When α-NaOH in Cmcm (-4.5% uniaxial strain along [010]) is calculated with DFT-PBE, the lattice constant a is 3.451 Å, the lattice constant c is 3.431 Å, the density is 2.049 g/cm³, the mean distance to the nearest neighbour is 1.417 Å, the shortest distance from Na to its first shell of neighbours is 2.304 Å and the longest distance from Na to its first shell of neighbours is 2.454 Å. As measured, NaOH (alpha, orthorhombic, Cmcm) has a = 3.404 Å (300 K, Cmcm setting, synchrotron powder X-ray diffraction, on the paper's own axes). As measured, unstrained NaOH (Cmcm) has a density of 2.03 g/cm³.